Computed values

r2SCAN predicts that a P-for-Se substitution (P_{Se}) (site 5 of 5) in Cd₃Mg₃Se₅Te [P3m1, no. 156] (substituted fraction x = 1/20) (remark: doubtful: the moment doesn't fit the electron count, so bands are partly filled on this k-mesh) has a net spin moment of the cell of 0.556 μB and a largest spin moment on one atom of 0.245 μB.
r2SCAN predicts that a Cl-for-O substitution (Cl_{O}) (6-fold site) in hexagonal perovskite Ba₃LaO₉Ru₂ (substituted fraction x = 1/18) has a net spin moment of the cell of 5.011 μB and a largest spin moment on one atom of 0.794 μB.
LDA predicts that the La₄OZn₂ (001) surface [I4/mmm, no. 139] (film 14.6 angstroms in thickness) has a density of states within about 0.2 eV of the Fermi level of 0.834 states/eV per atom.
r2SCAN gives the Ag₆Sn₂Zn (110) surface [Immm, no. 71] (film 5.7 angstroms in thickness) a work function of 4.43 eV.
HSE06 gives Ca₂Cu₃ [P3̄m1, no. 164] a calculated band gap of 0.00 eV.
LDA predicts that BaPRu [P4/nmm, no. 129] (remark: doubtful: it includes the strain energy of another functional's geometry) has a formation energy of -0.90 eV per atom.
r2SCAN gives Ag₂CoCu₃Ni₆Sn₄ [Cm, no. 8] a calculated band gap of 0.00 eV.
r2SCAN+rVV10 predicts that the CrLaS₃ (001) surface [Pnma, no. 62] (film 19.4 angstroms in thickness) has an ionization energy of 4.76 eV.
SevenNet-0 (machine-learned potential) gives the vanadium mononitride (110) surface [I4₁md, no. 109] (film 4.7 angstroms in thickness) a surface energy of 2.30 J/m².
PBEsol predicts that a Mn-for-Ti substitution (Mn_{Ti}) in alpha-titanium sesquioxide (substituted fraction x = 1/16) has a substitution energy of 2.90 eV.
PBEsol predicts that strontium phosphide [P3̄m1, no. 164] has a volume of 29.6 Å³ per atom.
HSE06 predicts that neutral interstitial O (Oᵢ) in Ga₂GePd₈ [Immm, no. 71] (33-atom host supercell, chemical potentials taken from the elemental phases) (remark: doubtful: it includes the strain energy of another functional's geometry) has a formation energy of 0.06 eV.
HSE06 gives a freestanding sheet of Pt₂Se₃Te [C2/m, no. 12] (2 layers thick) a calculated band gap of 0.58 eV.
r2SCAN predicts that Hf₂Se₆Zr [P3̄1m, no. 162] has a hole mass (harmonic mean over directions) of 0.546 m_e.
r2SCAN+D3(BJ) predicts that a sheet of Hf2Sn3S9Se [Cm] (2 layers) has a cleavage energy of 0.31 J/m².
HSE12 predicts that the MgPb₂Se₃ (101̄0) surface [P3̄m1, no. 164] (film 3.6 angstroms in thickness) has an ionization energy of 5.21 eV.
HISS predicts that Hf₃Si₂ [P4/mbm, no. 127] has a density of states within about 0.4 eV of the Fermi level of 0.461 states/eV per atom.
r2SCAN+D3(BJ)-ATM predicts that a neutral S-on-As antisite (S_{As}) in AsKS₃ [P2₁, no. 4] (30-atom host supercell, chemical potentials taken from the elemental phases) has a formation energy of 1.16 eV.
HISS gives the As₅GaIn₄ (100) surface [I4̄, no. 82] (film 9.5 angstroms in thickness) an electron affinity of 3.67 eV.
MACE-MPA-0+D3(BJ) (machine-learned potential) gives a Br-for-S substitution (Br_{S}) in AuLaSTe [Pbcm, no. 57] (substituted fraction x = 1/8) a substitution energy of 0.10 eV.
SevenNet-l3i5 (machine-learned potential) predicts that Al₃Fe₈ [R3̄m, no. 166] has a lowest optical phonon at the zone centre (negative if imaginary) of 94.38 cm⁻¹.
HSE03 gives the Co₂PtTe₆ (112̄0) surface [P3̄1m, no. 162] (film 13.4 angstroms in thickness) (remark: doubtful: it includes the strain energy of another functional's geometry) a surface energy of 0.79 J/m².
HSE06 gives a neutral Co-on-Y antisite (Co_{Y}) in CoF₅Y [C2/c, no. 15] (calculated in a cell of 28 atoms) a calculated widest gap near the Fermi level of 2.636 eV, a calculated gap between filled and empty levels of 0.226 eV, a net spin moment of the cell of 16 μB and a largest spin moment on one atom of 3.054 μB.
HSEsol predicts that the Cu₂SSe₃SiZn (010) surface [Cm, no. 8] (film 15.4 angstroms in thickness) has a calculated smallest direct gap of 2.058 eV.
PET-OMat-S (machine-learned potential) predicts that 1T-PtSe2 [P-3m1] (remark: doubtful: it includes the strain energy of another functional's geometry) has a formation energy of -0.39 eV per atom.
PBEsol predicts that a neutral Pd-on-Sn antisite (Pd_{Sn}) (site 3 of 3) in InPd₃Sn₄Sr₂ [P4̄m2, no. 115] (30-atom host supercell, chemical potentials taken from the elemental phases) has a formation energy of 0.69 eV.
Measurements on Cu2P2U (P-3m1) find an ordered moment of 2 μB (for U). PBEsol+D3(BJ)-ATM gives Cu₂P₂U [P3̄m1, no. 164] a density of states within about 0.2 eV of the Fermi level of 0.861 states/eV per atom, a spin polarisation near the Fermi level of 99.05 % and a largest spin moment on one atom of 1.716 μB.
optB88-vdW predicts that a P-for-Se substitution (P_{Se}) (site 2 of 2) in NbS₆Se₂W₃ [P3m1, no. 156] (substituted fraction x = 1/8) has a density of states within about 0.4 eV of the Fermi level of 0.296 states/eV per atom.
vdW-DF-cx gives the (10-10) surface of Mg3La3Ir2Au [P-62m] (6.5 Å film) (remark: doubtful: it includes the strain energy of another functional's geometry) a surface energy of 1.41 J/m².
PBEsol predicts that Cd₃Hf₄MgPt₆ [Pm, no. 6] (remark: doubtful: it relaxed to a cell whose proportions differ from the given one's by over 8%) has a formation energy of -0.72 eV per atom.
rev-vdW-DF2 predicts that a Sn-for-Pd substitution (Sn_{Pd}) in B2 AlPd [Pm3̄m, no. 221] (with 12.5% tin) has a density of states within about 0.4 eV of the Fermi level of 0.248 states/eV per atom.
HSE06 gives the (100) surface of SrSeO4 [Cmcm] (11.2 Å film) an electron affinity of 2.67 eV.